compound, space group, case, theory, remark, result, experiment
rhombohedral HgBaO2, R-3m, +2.4% uniaxial strain parallel to [1-100], DFT (LDA), -, cell volume per atom 22.1 Å3/atom, unstrained HgBaO2 (P6322): volume = 20.59 Å³/atom (diffraction)
Ge4S2SeTe, Pm, +2% biaxial strain in the (001) plane, rev-vdW-DF2, -, relative change in the (001) interplanar spacing -1.197 %, -
trigonal ordered Sn1.5Ge0.5C, P3m1, -, PET-OMat-S (machine-learned potential), -, cell volume per atom 20.3 Å3/atom, -
cubic ordered In0.75Ga0.25P, P-43m, fixed In3GaAs4 cell, DFT-PBEsol, -, bulk modulus 40 GPa, -
orthorhombic ordered Zr0.75Ti0.25S2, Pmm2, -, DFT (r2SCAN), -, calculated density 3.287 g/cm^3; mean NN distance 2.438 Å; a 3.633 Å; cell length b 10.01 Å; lattice parameter c 8.033 Å; mean first-shell distance at the S site 2.751 Å, -
rhombohedral ordered In0.5Al1.5O3, R3, "(0001) biaxial strain, ε∥ = +2%, ε⊥ = 0", DFT-PBEsol, -, theoretical smallest valence-to-conduction band gap at the same k-point 3.407 eV, -
tetragonal ordered BaHf0.5Zr0.5O3, P4/mmm, -, DFT-PBEsol, without LO-TO splitting, maximum zone-center phonon frequency (no LO-TO splitting) 734 cm^-1, -
2H-MoTe2, -, "+3.6% [1-100] uniaxial strain, lateral dimensions fixed", DFT (LDA), doubtful, CBM effective mass 0.50 m_e, -
orthorhombic SnO, Pmn2_1, -, DFT (LDA), -, theoretical smallest valence-to-conduction band gap at the same k-point 1.920 eV, SnO (P4/nmm): smallest direct gap = 2.27 eV
rhombohedral GaBi2ScO6, R-3, -, DFT-PBEsol, -, cell volume per atom 12.7 Å3/atom, -
wurtzite CdSe, P6_3mc, -, DFT-PBEsol, -, bulk modulus 52 GPa, bulk modulus = 55 GPa
Mg3F2Br4, I4/mmm, "+2.4% biaxial strain in the (001) plane, other dimensions held", PET-MAD-S 1.6 (machine-learned potential), -, E(ε) − E(0) 5.483 meV atom⁻¹; average of the two in-plane principal stresses (tension taken as positive) 1.352 GPa, -
ZnSnO3, Cm, -, rigid-ion Morse (force field), doubtful: it relaxed to a cell whose proportions differ from the given one's by over 8%; without LO-TO splitting, maximum zone-center phonon frequency (no LO-TO splitting) 840 cm^-1, -
δ-NbN, -, -, DFT-PBE, without LO-TO splitting, maximum zone-center phonon frequency (no LO-TO splitting) 384 cm^-1, -
InAl2N3, Cmc21, -, PBE0@PBE, -, theoretical band-gap energy 4.14 eV, -
zincblende BiGa, -, -, DFT-PBE, -, density of states within about 0.2 eV of the Fermi energy 0.102 states/eV per atom, -
tetragonal ordered Ta0.5Nb0.5C, P4/mmm, -, MACE-MPA-0 (machine-learned potential), -, GH 199.2 GPa; modulus of elasticity (Hill average) 504.9 GPa; elastic stiffness coefficient c11 617.5 GPa; elastic stiffness coefficient c12 288.1 GPa; elastic stiffness coefficient c13 185.2 GPa; elastic stiffness coefficient c33 707.6 GPa, -
ThCu2Sn2, P4/nmm, -2% biaxial strain in the (001) plane, r²SCAN+SOC, -, density of states within about 0.2 eV of the Fermi energy 0.227 states/eV per atom, -
rhombohedral GaSc3O6, R3, -, DFT-PBEsol, doubtful, reciprocal of the direction-averaged inverse hole effective mass 1.369 m_e, -
Pb2SnHfO6, P4/mmm, -, DFT-PBE, -, CBM effective mass 0.34 m_e, -
tetragonal Zr6Ba2BCl17, I4/m, pressure: 0.5 GPa, PBE0@PBE, -, theoretical band-gap energy 2.38 eV, -
monoclinic AsAl2BN4, Pm, biaxially strained by -0.75% in the (001) plane, DFT-PBE, -, theoretical smallest valence-to-conduction band gap at the same k-point 2.362 eV, -
tetragonal ordered Mg0.25Cd0.5Zn0.25Te, I-4, -, GLLB-SC, -, reciprocal of the direction-averaged inverse hole effective mass 0.278 m_e, -
orthorhombic PbSnSeTe, Pmm2, -, DFT (LDA), -, ΔHf -0.34 eV atom⁻¹, -
trigonal SnPb6AlZr10, P-31m, -, DFT (r2SCAN), -, theoretical band-gap energy 0.00 eV, -
Ca2Y2CAs2, P-6m2, -, DFT-PBEsol, -, a 4.159 Å; lattice parameter c 11.76 Å; calculated density 3.956 g/cm^3; mean NN distance 2.659 Å, -
Pb3Si5C4Ge4, P3m1, at 5 GPa, optB88-vdW, -, theoretical band-gap energy 0.00 eV, -
spinel CdIn2O4, Fd-3m, "+1.5% uniaxial strain along [110], other dimensions held", DFT-PBE, -, theoretical band-gap energy 0.81 eV, -
monoclinic SnSiN2O, Cc, -, DFT-PBE, -, ε(0) 7.7, -
trigonal Fe3LaBa2O9, P-3m1, -2% uniaxial strain parallel to [11-20], DFT (LDA), -, density of states within about 0.4 eV of the Fermi energy 0.342 states/eV per atom; spin polarization ratio near the Fermi energy -48.86 %; highest spin moment of any atom 2.582 μ_B; E(ε) − E(0) 4.334 meV atom⁻¹; axial stress under uniaxial loading (tensile positive) -6.037 GPa, -
cubic Ba3GeTe4, Pm-3m, -, RPBE, -, ΔHf -1.37 eV atom⁻¹, -
monoclinic BaS2, C2/c, shear strain of +2.25% between the [100] and [010] directions, hybrid DFT (HSE06), -, theoretical band-gap energy 2.50 eV, "BaS2 (C2/c): optical gap = 2.7 eV (give or take 0.1, taken as an indirect gap, at room temperature, from a Tauc plot of transmittance, on a polycrystalline film)"